Calculated properties

formula; symmetry; case; method; remark; result; observed
Hg8S4Te3Se; P3m1; -; Stillinger-Weber (force field); without LO-TO splitting; highest optical phonon frequency at Γ 331 1/cm; -
InGaN2; P3m1; lattice fixed to that of InAlN2; DFT (LDA); -; "single-crystal elastic constant C33 362.6 GPa; single-crystal elastic constant C44 56.84 GPa"; -
MoPAs; Cm; -; DFT (r2SCAN); -; density of states N(E) averaged over approximately E_F ± 0.2 eV 0.265 states/eV per atom; -
rock salt HfN; -; -; DFT-PBEsol; doubtful; enthalpy of formation -1.89 eV/atom; formation enthalpy = -88.24 kcal/mol (cubic)
CrB-type YSi; -; (100)-plane biaxial strain: -2.4%; DFT-PBE; -; "density of states N(E) averaged over approximately E_F ± 0.2 eV 0.504 states/eV per atom; average Fermi velocity 4.469 10⁵ m/s; ΔE vs. the undeformed cell 15.11 meV/atom; average in-plane normal stress (+ tensile, − compressive) -4.816 GPa"; -
beta-GaS; P63/mmc; -1.6% biaxial strain in the (0001) plane; PBE+D3(BJ); -; ε_⊥ (normal to the (0001) plane) 0.743 %; -
NiAl2O4 spinel; -; -1.5% axial strain in the [110] direction; DFT-PBEsol; -; "density of states N(E) averaged over approximately E_F ± 0.4 eV 0.410 states/eV per atom; spin polarization near E_F -99.86 %; largest single-site spin moment (m_max) 1.561 Bohr magnetons; ΔE vs. the undeformed cell 1.102 meV/atom; uniaxial stress σ (positive in tension) -2.600 GPa"; -
HfTi3O8; C222; (010)-plane biaxial strain: +4.5%; MACE-MPA-0+D3(BJ) (machine-learned potential); -; "ΔE vs. the undeformed cell 40.61 meV/atom; average in-plane normal stress (+ tensile, − compressive) 11.57 GPa"; -
CsPt2S3; R-3m; -; HSE06@PBE; -; theoretical bandgap energy 2.20 eV; -
CdS; P-6m2; -; PBE+D4; -; average volume per atom 20.7 Å3/atom; CdS (F-43m): volume = 24.81 Å³/atom (diffraction)
YNbO4; Imm2; -; DFT-PBEsol; -; electron effective mass m* 1.07 m_e; -
Hf2TiVN4; Cmmm; +2% (001) biaxial strain, out-of-plane dimension fixed; MACE-MPA-0 (machine-learned potential); -; "ΔE vs. the undeformed cell 14.68 meV/atom; average in-plane normal stress (+ tensile, − compressive) 10.56 GPa"; -
GaAl2PAs2; P3m1; +0.5% axial strain in the [0001] direction; DFT-PBEsol; -; "ΔE vs. the undeformed cell 0.196 meV/atom; uniaxial stress σ (positive in tension) 0.669 GPa"; -
RuRh; C2/m; -; DFT-PBE; -; average volume per atom 13.9 Å3/atom; -
NiO; P42/mmc; lattice fixed to that of CuO; DFT (LDA); -; largest single-site spin moment (m_max) 0.000 Bohr magnetons; unstrained NiO (Fm-3m): ordered moment = 2 μB (for Ni, bulk)
fluorite-type LuH2; -; -; DFT-PBEsol; -; average volume per atom 10.2 Å3/atom; volume = 10.62 Å³/atom (diffraction)
Hf2N; P42/mnm; (001)-plane biaxial strain: +2.25%; PET-MAD-S 1.6 (machine-learned potential); -; average volume per atom 15.8 Å3/atom; -
Mg2CdZn3S6; P3m1; -; DFT-PBEsol; -; enthalpy of formation -0.96 eV/atom; -
Sb2Te3; C2/c; at 2 GPa; DFT (LDA); doubtful; density of states N(E) averaged over approximately E_F ± 0.2 eV 0.393 states/eV per atom; -
ferroelectric LiTaO3; R3c; +1.6% axial strain in the [0001] direction; HSE06@PBE; -; theoretical min. direct gap 5.679 eV; unstrained LiTaO3 (R3c): smallest direct gap = 4.9 eV (298 K)
YAu; Pm-3m; lattice fixed to that of YCu; DFT-PBE; without LO-TO splitting; highest optical phonon frequency at Γ 133 1/cm; -
SnWO5; I4mm; under 20 GPa pressure; vdW-DF-cx; -; average volume per atom 13.5 Å3/atom; -
Hf2ZrSiSe8; Amm2; -; PBE+D3(BJ); -; maximum first-shell bond length around hafnium 2.779 Å; -
Mg6Se5Te; R3; -; PET-OMAD-S (machine-learned potential); without LO-TO splitting; highest optical phonon frequency at Γ 294 1/cm; -
Ti6GaPb; P-6m2; -; PET-MAD-S 1.6 (machine-learned potential); -; average volume per atom 17.5 Å3/atom; -
Nb3MoS2Se6; P3m1; -; GFN1-xTB (tight binding); "doubtful: it relaxed to a cell whose proportions differ from the given one's by over 8%; without LO-TO splitting"; highest optical phonon frequency at Γ 350 1/cm; -
KY2CuS4; Cmcm; -; PET-MAD-S 1.6 (machine-learned potential); -; average volume per atom 22.8 Å3/atom; volume = 22.50 Å³/atom (diffraction)
MnRuCo2Sn2; P-3m1; -; PET-OMat-S (machine-learned potential); -; B_0 161 GPa; -
Mg2Sb; Fm-3m; -; PET-OMAD-S (machine-learned potential); -; "single-crystal elastic constant C11 27.85 GPa; single-crystal elastic constant C12 44.37 GPa; single-crystal elastic constant C44 -21.04 GPa"; -
cubic perovskite PbGeO3; -; -; DFT-PBE; doubtful; density of states N(E) averaged over approximately E_F ± 0.2 eV 0.079 states/eV per atom; -
AgCaLaTeO6; F-43m; -; MACE-MPA-0 (machine-learned potential); -; enthalpy of formation -1.86 eV/atom; -
In4GaP5; Cm; +3% biaxial strain in the (010) plane; PET-OMat-S+D3(BJ) (machine-learned potential); -; "ΔE vs. the undeformed cell 18.31 meV/atom; average in-plane normal stress (+ tensile, − compressive) 3.874 GPa"; -